Calculated properties

| Crystal | Symmetry | Case | Functional | Remark | Result | experiment |
|---|---|---|---|---|---|---|
| ScAlTa2O8 | Cmmm | - | r²SCAN+rVV10 | doubtful | mean electron mass 1.08 m_e | - |
| RbAsTe2 | R3m | - | AK13 | - | mean electronic relative permittivity 11.91; long-wavelength refractive index (mean over directions) 3.451 | - |
| TaAu₅ | Cmmm, orthorhombic | - | r²SCAN+rVV10 | - | energy of formation 0.1 eV/atom | - |
| MnFeB2 | Amm2 | +4.5% biaxial strain in the (001) plane | HISS | - | net moment 1.5 μB/atom | unstrained MnFeB2 (alloy, Pnma): saturation moment per atom = 0.6816 μB (magnetometry) |
| Rh₅Ni | P4/mmm, tetragonal | +2% uniaxial strain along [001] | DFT-HSE06 | without LO-TO splitting | top optical phonon 262 cm-1 | - |
| perovskite KZnF₃ | - | -1.5% biaxial strain in the (001) plane | G0W0+BSE | - | binding energy of the lowest direct exciton 1.359 eV; energy of the lowest bright exciton 8.811 eV; refractive index at 589 nm with excitons 1.504 | unstrained KZnF3 (Pm-3m): refractive index = 1.53 (at 589 nm) |
| Ag2CdSnSTe3 | Cm | - | DFT-r2SCAN | - | lattice constant a 8.780 Å; lattice constant b 8.970 Å; lattice constant c 7.687 Å; density 5.712 g/cm³; mean distance to the nearest neighbour 2.617 Å; β of the conventional cell 124.2 ° | - |
| Cs₂H₂FCl₃ | Fmm2, orthorhombic | -2.4% uniaxial strain along [100] | DFT-r2SCAN | - | energy relative to the unstrained cell 0.685 meV/atom; uniaxial stress, positive in tension -0.322 GPa | - |
| YFeB₂O₆ | R3̄, rhombohedral | - | PBEsol+U | not the ground state | net moment 0.5 μB/atom | - |
| CaLa₂TiO₆ | C2/m, monoclinic | - | DFT-r2SCAN | - | volume 14 Å³/atom | - |
| Cu₂HgSnSe₃Te | Cm, monoclinic | - | r²SCAN+SOC | - | density of states within about 0.4 eV of the Fermi level 0.119 states/eV per atom | - |
| Ag₂ZnSiSSe₃ | Cm, monoclinic | -2.4% biaxial strain in the (100) plane, other dimensions held | DFT-HSE06 | - | calculated band gap 1.7 eV | - |
| Cu₂ZnSiS₂Te₂ | C2, monoclinic | - | DFT-r2SCAN | - | lowest optical phonon at the zone centre (negative if imaginary) 68.28 cm⁻¹ | - |
| MnAg₂AuS₄ | I4̄2m, tetragonal | - | TM | doubtful: the cell and its end members may not have kept one structure | energy of mixing from MnAg3S4 and MnAu3S4 in the I-42m structure -1.334 meV/atom | - |
| Cu₂InAlSe₄ | I4̄, tetragonal | -0.75% biaxial strain in the (001) plane | SevenNet-l3i5+D3(BJ) (machine-learned potential) | - | energy relative to the unstrained cell 0.488 meV/atom; mean in-plane stress, positive in tension -0.463 GPa | - |
| LiRhS₂ | P3̄m1, trigonal | +4.5% shear strain between [0001] and [1-100] | DFT-r2SCAN | - | mean distance to the nearest neighbour 2.432 Å; shortest distance from Rh to its first shell of neighbours 2.382 Å; longest distance from Rh to its first shell of neighbours 2.398 Å | - |
| CdAlNO | Pmc2₁, orthorhombic | on the lattice of ZnAlNO | DFT-r2SCAN | - | static permittivity 8 | - |
| ZrVO₄ | Pc, monoclinic | - | PET-OMat-S (machine-learned potential) | - | lowest optical phonon at the zone centre (negative if imaginary) 133.9 cm⁻¹ | - |
| KBaRu₂O₆ | Pmmm, orthorhombic | - | DFT-r2SCAN | doubtful | volume 12 Å³/atom | - |
| BSCl | P2₁/m, monoclinic | - | GW (G0W0 from PBE) | - | calculated band gap 4.4 eV | - |
| CrHfAs₂ | P3̄m1, trigonal | - | DFT-r2SCAN | - | energy of formation -0.8 eV/atom | - |
| NaKTa₂S₄ | P3̄m1, trigonal | - | DFT (LDA) | - | calculated smallest direct gap 1.297 eV | - |
| In₂Ga₅N₇ | I4̄m2, tetragonal | - | DFT-PBEsol | - | hole mass (harmonic mean over directions) 0.247 m_e; shear modulus (Hill average) 84.89 GPa; Young's modulus (Hill average) 218.4 GPa; elastic constant C11 312.1 GPa; elastic constant C12 59.93 GPa | - |
| SnSi₅ | Imm2, orthorhombic | on the lattice of GeSi5 | DFT (LDA) | doubtful: the gap is so narrow that the bands may be crossed or inverted | calculated band gap 0.1 eV | - |
| YTi2TaO8 | I-4m2 | - | DFT-PBEsol | - | volume 12 Å³/atom | - |
| SnZrCl₆ | R3̄, rhombohedral | -0.8% uniaxial strain along [0001] | DFT-HSE06 | - | calculated band gap 3.2 eV | - |
| Ba2AgP | R-3m | - | DFT-HSE06 | - | lowest optical phonon at the zone centre (negative if imaginary) 48.74 cm⁻¹ | - |
| YCuOTe | P4/nmm, tetragonal | - | DFT-PBEsol | - | energy of formation -1.9 eV/atom | - |
| Ba2SeH2 | P-3m1 | - | DD-r²SCANH | - | calculated band gap 3.7 eV | - |
| Li2BiSbSe4 | P2/m | - | LMBJ | - | calculated band gap 1.3 eV | - |
| InBN₂ | P4̄m2, tetragonal | -1.5% biaxial strain in the (110) plane | DFT-r2SCAN | - | lowest optical phonon at the zone centre (negative if imaginary) 249.9 cm⁻¹; mean lattice thermal conductivity at 300 K 30.84 W/(m K); lattice thermal conductivity across the c axis at 300 K 32.62 W/(m K); lattice thermal conductivity along the c axis at 300 K 27.27 W/(m K); mean lattice thermal conductivity at 300 K with a single isotope of each element 31.03 W/(m K) | - |
| Y₂Rh₃Si | R3̄m, rhombohedral | - | DFT-PBEsol | - | density of states within about 0.2 eV of the Fermi level 0.510 states/eV per atom; shear modulus (Hill average) 61.90 GPa; Young's modulus (Hill average) 164.4 GPa; elastic constant C11 274.6 GPa; elastic constant C12 85.08 GPa; elastic constant C13 106.9 GPa | - |